Simulation summary

Q: What does PBE give for Al1 O6 Sr2 Ta1 in C2/m, #12 (uniaxial strain ε = -1.5% along [010]) (remark: doubtful)?
A: The average volume per atom is 12.1 Å3/atom.

Task: estimate the rVV10 result for Mo1 S8 Sn2 W1 in Pmm2, #25 (biaxially strained by -4.5% in the (100) plane).
Answer: average volume per atom 20.2 Å3/atom

Task: estimate the PBEsol result for AuFe in R-3m.
Answer: average volume per atom 14.8 Å3/atom

Task: estimate the CHGNet 0.3.0 (machine-learned potential) result for Mo1 O8 Si3 in P-4m2, #115 (at 12 GPa).
Answer: average volume per atom 9.5 Å3/atom

Task: estimate the r2SCAN result for ScInN2 in R-3m (-1.5% uniaxial strain along [0001]).
Answer: average volume per atom 11.9 Å3/atom

Q: What does PET-OMat-S (machine-learned potential) give for half-Heusler YPtSb (biaxially strained by -2% in the (001) plane)?
A: The average volume per atom is 23.6 Å3/atom.
Experimentally, unstrained YPtSb (F-43m) has a volume of 23.05 Å³/atom (diffraction).

Q: What does LDA give for As1 B1 Ga1 P1 in R3m, #160 (uniaxial strain ε = +1.5% along [1-100])?
A: The average volume per atom is 16.6 Å3/atom.

Task: estimate the SevenNet-0 (machine-learned potential) result for Si2 Ti1 Zr1 in P21/m, #11.
Answer: average volume per atom 16.4 Å3/atom